Calculated properties

Q: What does PET-OMAD-S (machine-learned potential) give for SSe2Y2 in Immm (ε_biax = -3% in the (100) plane)?
A: The volume is 25 Å^3/atom.

Task: estimate the SCAN result for NbTa2 in Fd-3m.
Answer: volume 18 Å^3/atom

Task: estimate the DFT-r2SCAN result for Ga2Se2Te in I41md.
Answer: volume 29 Å^3/atom
In experiments on it, the volume is 28.26 Å³/atom (diffraction).

Task: estimate the DFT (LDA) result for Ag2LaSn2 in I4/mmm.
Answer: volume 23 Å^3/atom

Task: estimate the DFT-r2SCAN result for AlIn2N3 in P-3m1.
Answer: volume 11 Å^3/atom

Task: estimate the DFT-PBEsol result for TiAl3-type Pd3Ta (ε_biax = +3% in the (001) plane).
Answer: volume 15 Å^3/atom
Measurements on unstrained Pd3Ta (I4/mmm) find a volume of 15.01 Å³/atom (diffraction).

Q: What does DFT-r2SCAN give for CdHgSSe in R3m?
A: The volume is 27 Å^3/atom.

Q: What does SevenNet-l3i5 (machine-learned potential) give for Pt5SSc in P4/mmm?
A: The volume is 16 Å^3/atom.

Q: What does vdW-DF-cx give for NY2 in I41/amd?
A: The volume is 20 Å^3/atom.

Task: estimate the rVV10 result for GaGe3InTe6 in R3m.
Answer: volume 30 Å^3/atom

Q: What does DFT-HSE06 give for AuCa in Cmcm?
A: The volume is 29 Å^3/atom.

Task: estimate the DFT (LDA) result for Hg3MgS4 in P3m1.
Answer: volume 24 Å^3/atom

Q: What does DFT (LDA) give for GeSi3Sn4 in R3m?
A: The volume is 26 Å^3/atom.

Q: What does DFT-r2SCAN give for CsNaPH in P3m1?
A: The volume is 28 Å^3/atom.

Q: What does DFT-r2SCAN give for SbGa3P2As2 in P3m1 (at 4 GPa)?
A: The volume is 23 Å^3/atom.

Task: estimate the DFT-HSE06 result for AsCoNi in P-62m.
Answer: volume 12 Å^3/atom